Simulation summary

NaNiF3 in Pnma
functional: r2SCAN+U
average volume per atom: 11 Å³/atom
experiment: volume 11.42 Å³/atom (diffraction)

hollandite-type manganese(IV) oxide, element: Mn
functional: PBEsol+U+V (U and V by linear response)
largest magnetic moment on any atom calculated with PBEsol+U+V: 2.78 Bohr magnetons

Na4O4H2 in #64
functional: r2SCAN+rVV10
calculated density: 2.08 g cm⁻³
E_hull (compound itself excluded from the hull): 55 meV/atom
cohesive energy: 3.38 eV/atom

ZrKSe2 in #166
functional: r2SCAN+rVV10
calculated density: 4.77 g cm⁻³
cohesive energy: 4.66 eV/atom
DOS at the Fermi level: 0.447 per eV per atom

ThUTe in P4mm
functional: r2SCAN+rVV10
maximum on-site magnetic moment: 1.58 Bohr magnetons
saturation magnetization: 0.00 T
magnitude of the spin polarisation P at the Fermi energy: 6 %
ferromagnetic stabilization energy relative to the lowest competing magnetic order: -29 meV per magnetic atom

Ba2HoOsO6 in Fm-3m
functional: r²SCAN
average volume per atom: 15 Å³/atom

MnTlF4 in #15
functional: r2SCAN+U
average volume per atom: 15 Å³/atom

Co4S5 in #82
functional: r²SCAN
maximum on-site magnetic moment: 2.00 Bohr magnetons
saturation magnetization: 0.00 T
magnitude of the spin polarisation P at the Fermi energy: 0.0 %
ferromagnetic stabilization energy relative to the lowest competing magnetic order: -155.5 meV per magnetic atom